K2PtF6 (P-3m1); r²SCAN; ρ 4.896 g/cc; mean nearest-neighbour distance 2.139 Å; unit-cell parameter a 5.773 Å; ⟨d⟩ from the Pt site to its 6 NNs 1.955 Å; vs measured: a = 5.76, c = 4.64 Å (diffraction)
MnNiGa2 (P4/mmm); GGA-PBEsol; average volume per atom 12.3 Å³/atom
Cs4MgAs2 (R-3m); SevenNet-0 (machine-learned potential); compression modulus 8 GPa
Na3Mn2BiO6 (C2/m), under 5 GPa pressure; r²SCAN; net magnetization 0.00 μB per atom
BaCF (C2/m), +3% shear strain between [100] and [010]; mBJ (remark: doubtful); effective mass of electrons 1.14 m_e
Mo2Re2SSe7 (Cm), +1.6% uniaxial strain along [001]; LDA; density of states within about 0.4 eV of the Fermi energy 0.203 states/eV per atom
Sc2Se3 (scandium sesquiselenide) (Pnma); r²SCAN; directionally averaged hole effective mass (harmonic mean) 0.544 m_e; median energy of optical transitions 3.754 eV
Hf3Si2GeN8 (Cm), under 10 GPa pressure; LAK; effective mass of electrons 0.29 m_e
CoNi4Ag3 (P4mm); LDA; density of states within about 0.2 eV of the Fermi energy 1.074 states/eV per atom; near-EF spin polarization -66.75 %; maximum local spin moment 1.659 Bohr magnetons
Cs4Sr2Cl4IBr3 (Amm2); r²SCAN; effective mass of electrons 0.39 m_e
YSc2AlN4 (C2/m), (010) plane strained biaxially by +1%; GGA-PBEsol (remark: doubtful: the gap is so narrow that the bands may be inverted); directionally averaged hole effective mass (harmonic mean) 0.396 m_e
Sr2Ag2TiSe5 (C2/m); r²SCAN; density of states within about 0.2 eV of the Fermi energy 0.071 states/eV per atom